Computed values

Pr4N3 (R-3m) | r2SCAN | D_calc: 6.85 g/cc | ΔE vs. competing phases: -3 meV per atom | D(E_F): 0.30 per eV per atom
beta-cobalt, spin polarization neglected | r2SCAN | heat of formation: 0.50 eV per atom [experimental value: Co (face-centered cubic, Fm-3m): formation enthalpy = 0.11 kcal/mol (298 K, relative to hexagonal Co)]
Y2Ti2O7 (yttrium dititanate) (P21/c) | r2SCAN | heat of formation: -3.60 eV per atom [experimental value: Y2Ti2O7 (Fd-3m): formation enthalpy = -3870 kJ/mol (powder, 298.15 K, oxide melt solution calorimetry)]
Co2FeSc (Fm-3m) | r2SCAN | maximum atomic magnetic moment μ_max: 3.09 Bohr magnetons | saturation magnetization: 1.11 T | modulus of the electron spin polarization P(E_F): 59 % | energy change from FM to the most stable non-FM ordering: 208 meV per magnetic atom
ScGd3O6 (R-3) | r2SCAN | D_calc: 6.93 g/cc | ΔE vs. competing phases: -2 meV per atom | cohesive energy per atom: 7.08 eV per atom
SnZrY (I4/mmm) | r2SCAN | spin polarization P of the electric current (P < 0 for minority spin): 40 % | smallest principal plasma frequency: 2.37 eV | maximum plasma frequency over all directions: 3.01 eV | resistivity–mean free path product: 25.4 10⁻¹⁶ Ω m² | ρλ along the best axis: 21.8 10⁻¹⁶ Ω m² | resistivity–mean free path product along the least favorable axis: 38.4 10⁻¹⁶ Ω m²
Hf2NbTc3 (P4/mmm) | r²SCAN, from the optical spectrum | ħω_p (Drude): 6.45 eV
Bi5AuBa8 (130) (I-4) | r²SCAN+rVV10 | surface formation energy: 0.65 J/m2
Cu2MgSiTe4 (I-42m) | r2SCAN | lattice thermal conductivity along the most conductive direction at room temperature (r2SCAN): 6.61 W m⁻¹ K⁻¹
GaZn2CuTe4 (I-42m) | r2SCAN | lattice thermal conductivity along the a axis at room temperature from the Boltzmann transport equation with r2SCAN: 12.27 W m⁻¹ K⁻¹ | lattice thermal conductivity along the b axis at room temperature (BTE, r2SCAN): 12.27 W m⁻¹ K⁻¹ | lattice thermal conductivity along the c axis at room temperature (BTE, r2SCAN): 12.13 W m⁻¹ K⁻¹ | phonon mean free path at 50% cumulative lattice thermal conductivity at room temperature (BTE, r2SCAN): 183.9 nm | directionally averaged lattice thermal conductivity κ_l at room temperature for a monoisotopic composition (Peierls–Boltzmann equation, r2SCAN): 12.53 W m⁻¹ K⁻¹ | fractional four-phonon contribution to the inverse lifetime of heat-carrying phonons at room temperature from Boltzmann transport theory at the r2SCAN level: 15.0 %
palmierite-type Nb2Ba3O8 | r²SCAN0 | average volume per atom: 17.2 Å³ per atom [experimental value: volume = 17.29 Å³/atom (diffraction)]
CuInSnS4 (Imma) | Boltzmann equation in r²SCAN+rVV10 | fractional contribution of intermode tunnelling to κ_ph at room temperature from the phonon Boltzmann equation in r2SCAN: 4.26 % | highest-to-lowest directional ratio of lattice thermal conductivity κ_l at room temperature obtained by solving the BTE with r2SCAN force constants: 1.27 | lowest directional κ_L at room temperature (r2SCAN, phonon BTE): 4.32 W m⁻¹ K⁻¹ | r2SCAN Boltzmann-equation mean phonon linewidth relative to frequency at room temperature: 2.30 % | κ_l,avg (300 K, phonon BTE, r2SCAN): 4.98 W m⁻¹ K⁻¹ | mean phonon thermal conductivity κ_ph at room temperature and 20 nm grain size calculated using r2SCAN with van der Waals corrections: 1.5 W m⁻¹ K⁻¹